DFT results

Ni3In2Se2 (R-3m), -0.75% biaxial strain in the (11-20) plane | HSE | average DOS within approximately ±0.2 eV of the Fermi level 0.247 states/eV per atom | E_strain 0.861 meV/atom | mean in-plane normal stress in the tension-positive convention -1.057 GPa
Au8WNb (No. 65) | GGA-PBEsol | average volume per atom 17 Å³ per atom
AlNbO4 (F-43m) | SevenNet-0 (machine-learned potential) | ΔE_f -2.8 eV per atom
magnesium hafnate (MgHfO3) (No. 12) | GGA-PBEsol | static ε_r 16
Al2Ni3Y (No. 65), on the lattice of YNi3Ga2 | GGA-PBEsol | average DOS within approximately ±0.2 eV of the Fermi level 0.756 states/eV per atom | direction-averaged Drude plasma frequency 5.114 eV | direction-averaged resistivity scaling figure of merit (ρ_0λ) 8.949 10⁻¹⁶ Ω m²
Cu2SnGeP4 (I-4) | MACE-MPA-0 (machine-learned potential) | lowest zone-centre optic mode frequency (negative when imaginary) 80.87 cm⁻¹
NiPtGeSi (No. 26) | GGA-PBEsol | bulk modulus B 172 GPa
zinc zirconate (ZnZrO3) (No. 148) | r²SCAN+rVV10 (remark: doubtful) | directionally averaged hole effective mass (harmonic mean) 1.679 m0
YKFr2Br6 (No. 225) | LDA+SOC | average volume per atom 37 Å³ per atom
MgSiPAs (No. 24) | r²SCANh | calculated VBM–CBM gap 2.0 eV
NiLu (No. 221) | r²SCAN | electron-phonon resistivity at 300 K 8 uOhm cm
RuLaBa2O6 (No. 148) | GAM (remark: not the ground state) | average volume per atom 16 Å³ per atom; vs observed: RuLaBa2O6 (P-1): volume 15.59 Å³/atom (diffraction)
AuAsO4 (C2/c) | r²SCAN (remark: without LO-TO splitting) | ω_max(Γ) 869 cm⁻¹
Sn3CdZnO8 (No. 8) | WC (remark: doubtful) | directionally averaged hole effective mass (harmonic mean) 2.675 m0
SnCuAg (No. 26) | HSE | average DOS within approximately ±0.4 eV of the Fermi level 0.254 states/eV per atom
Al2LaMg (No. 123) | optB88-vdW | ΔE_f -0.3 eV per atom